[DFT (PBEsol)] Ni₂PtCo (P4mm): volume = 12 A^3/atom
[r2SCAN meta-GGA] Be₂BaN₂ (I4/mcm): volume = 13 A^3/atom
[PET-OMAD-S (machine-learned potential)] SnGeSi₆ (P4̄2m): volume = 22 A^3/atom
[BEEF-vdW] AlAuTa₂ (P4/mmm): volume = 17 A^3/atom
[DFT (PBEsol)] Al₂CuCo₂IrMn₂ (P4̄m2): volume = 12 A^3/atom
[Stillinger-Weber (force field)] CdS (R3m): volume = 25 A^3/atom; vs observed: CdS (F-43m): volume 24.81 Å³/atom (diffraction)
[r2SCAN+rVV10+SOC] Zn₂PtTa (P4mm): volume = 15 A^3/atom
[WC] Zn₂Cd₃Te₅ (Cm): volume = 32 A^3/atom
[DFT (PBEsol)] InPd₆La₂ (P3̄m1): volume = 19 A^3/atom
[r2SCAN meta-GGA] Zn₆Au₂CuTa₃ (Cmmm): volume = 15 A^3/atom
[DFT (PBEsol)] Bi₄Sn₂In₅ (P2/m): volume = 28 A^3/atom
[r2SCAN meta-GGA] YCuSe2 (P3m1): volume = 23 A^3/atom
[PET-OMat-S (machine-learned potential)] CaAl2Te4 (P4/nbm): volume = 32 A^3/atom
[WC] VHf (Pm3̄m): volume = 18 A^3/atom
[EAM (force field)] Au₄Ti (I4/m): volume = 17 A^3/atom
[PET-MAD-S 1.6 (machine-learned potential)] Al₅CuRh₆ (Cmmm): volume = 13 A^3/atom
[HSE06 hybrid DFT] CuIr (Fddd): volume = 13 A^3/atom
[PET-OMAD-S (machine-learned potential)] CdAl₂Ag₃Ba₃Ge₆ (F222): volume = 22 A^3/atom
[DFT (PBEsol)] SnAl₂Zn₃Zr₂ (F222): volume = 17 A^3/atom
[DFT (PBEsol)] Sn₄Pb₄ZnMgTe₁₀ (Pm): volume = 31 A^3/atom
[rVV10] Nb₄Ni₂S₈TeSe₃ (P1): volume = 21 A^3/atom
[r2SCAN meta-GGA] MnYGe (P4/nmm) (remark: doubtful): volume = 20 A^3/atom; vs observed: MnYGe (Pnma): volume 19.69 Å³/atom (diffraction)
[DFT (PBEsol)] BiZrHf (I4mm): volume = 23 A^3/atom
[BEEF-vdW] Al₃Ga₂PdLi₃ (P6̄2m): volume = 16 A^3/atom
[MACE-MPA-0 (machine-learned potential)] NiCo₃B₄ (Cm): volume = 8 A^3/atom
[r2SCAN meta-GGA] Sc3CoIn2 (P4/mmm): volume = 20 A^3/atom
[r2SCAN meta-GGA] alpha-GaBr₂: volume = 33 A^3/atom
[PET-OMAD-S (machine-learned potential)] Cu2GaBS4 (C2): volume = 16 A^3/atom
[PET-OMAD-S (machine-learned potential)] CsCl-type CuPd: volume = 13 A^3/atom; vs observed: volume 13.34 Å³/atom (diffraction)
[DFT (PBEsol)] Pt₃NiSi₈ (Pm3̄m): volume = 15 A^3/atom
[PET-OMAD-S (machine-learned potential)] ZrAuGe2 (P4/nmm): volume = 18 A^3/atom
[PET-OMat-S (machine-learned potential)] W₅V₄ (I4/mmm): volume = 15 A^3/atom